BaSr2Ti3O9 [P-3m1], +2.25% biaxial strain in the (0001) plane, other dimensions held by HSE → calculated band gap 3.06 eV
zinc-blende ZnO, +2% (111) biaxial strain by HSE06@PBE → calculated band gap 2.22 eV [expt.: unstrained ZnO (zinc blende, F-43m): band gap = 3.27 eV]
BiGaO3 [P63/mmc] by WC → calculated band gap 1.36 eV
Al2GaP3 [P3m1, No. 156] by GW (G₀W₀@PBE) → calculated band gap 2.23 eV
TiSnSe4 [P3m1], +2.25% uniaxial strain along [0001], other dimensions held by DFT-LDA → calculated band gap 0.00 eV
ZnCdNiFe [Pmm2, No. 25], biaxially strained by +2.4% in the (001) plane, cell otherwise fixed by revPBE → calculated band gap 0.00 eV
SiO2 [P6422], +1.6% biaxial strain in the (0001) plane by HSE06@PBE → calculated band gap 7.40 eV [expt.: unstrained SiO2 (amorphous, fused silica): band gap = 9.0 eV (298 K)]
ordered Ga0.75Al0.25N [Pm, No. 6], shear strain of +4.5% between the [010] and [001] directions by BLYP → calculated band gap 2.41 eV [expt.: Ga0.75Al0.25N (alloy, amorphous): optical gap = 4.1 eV (film, from transmission cutoff near 300 nm, UV-visible transmission)]
Pt2SeTe, sheet by HSE → calculated band gap 0.00 eV
GaIn2BiSe6 [R3, No. 146], shear strain of +5.4% between the [11-20] and [0001] directions by GGA-PBEsol → calculated band gap 0.61 eV
GaAsP2, nanosheet, +0.75% uniaxial strain along the shortest lattice vector by GGA-PBE → calculated band gap 0.38 eV
Cu3TiO4 [P2/m, No. 10], at a pressure of 1.5 GPa by HSE → calculated band gap 1.91 eV [expt.: Cu3TiO4 (phase not stated) at ambient pressure: optical gap = 2.15 eV (powder, Tauc plot with exponent 1/2, UV-Vis DRS Tauc plot)]
KH2PO3S [Cm] by GW (G₀W₀@PBE) → calculated band gap 7.35 eV
ordered Si0.5Ge0.25Sn0.25 [P-6m2, No. 187] by GGA-PBE → calculated band gap 0.00 eV
HfGeSi2O8 [C2/m, No. 12] by GW (G₀W₀@PBE) → calculated band gap 5.43 eV
ordered MoSe1.5Te0.5 [Imm2, No. 44], -1.5% (010) biaxial strain by rev-vdW-DF2 → calculated band gap 0.64 eV [expt.: MoSe1.5Te0.5 (alloy, P63/mmc): optical gap = 1.42 eV (1 layer, photoluminescence peak)]